First-principles data

Q: What does GGA-PBE give for a neutral C vacancy ($\mathrm{V_{C}}$) in α-cristobalite-like CO$_2$ (24-atom supercell)?
A: The M$_{tot}$ per cell is 4 Bohr magnetons and the largest on-site spin moment is 0.480 Bohr magnetons.

Task: estimate the GGA-PBE result for PbSn intermetallic [Pmma, no. 51] (remark: doubtful).
Answer: Fermi-surface average of v$_F$ 6.075 10⁵ m/s

Q: What does GGA-PBE give for half-Heusler NiSiTi (1 1 0) (d$_{slab}$ = 7.9 Å)?
A: The ionization potential is 4.09 eV.

Task: estimate the r2SCAN+rVV10 result for the (001) surface of WMoC [P21/c] (12.2 Å film) (remark: doubtful: it includes the strain energy of another functional's geometry).
Answer: specific surface energy 3.51 J/m^2

Task: estimate the DFT-LDA result for the (110) surface of rock-salt TiN [Fm-3m] (5.9 Å film).
Answer: density of states within about 0.2 eV of the Fermi energy 0.474 states/eV per atom

Task: estimate the GGA-PBEsol result for wurtzite CdTe (10$\bar{1}$0) [P6$_3$mc, no. 186] (d$_{slab}$ = 15.9 Å).
Answer: calculated band gap 1.13 eV
In the lab, CdTe (P63mc) shows a band gap of 1.47 eV (film, UV-Vis absorption).

Q: What does HSE06@PBE give for a nanosheet of TlI (thallium iodide) [Cmcm, no. 63] (4 monolayers)?
A: The calculated band gap is 2.65 eV.
Measurements on bulk TlI (Cmcm) find a band gap of 2.79 eV.

Q: What does GGA-PBE give for the (0 0 1) face of HfTiSi (hafnium titanium silicide) [Cmcm, no. 63] (d$_{slab}$ = 4.3 Å) (remark: doubtful: it includes the strain energy of another functional's geometry)?
A: The specific surface energy is 1.42 J/m^2.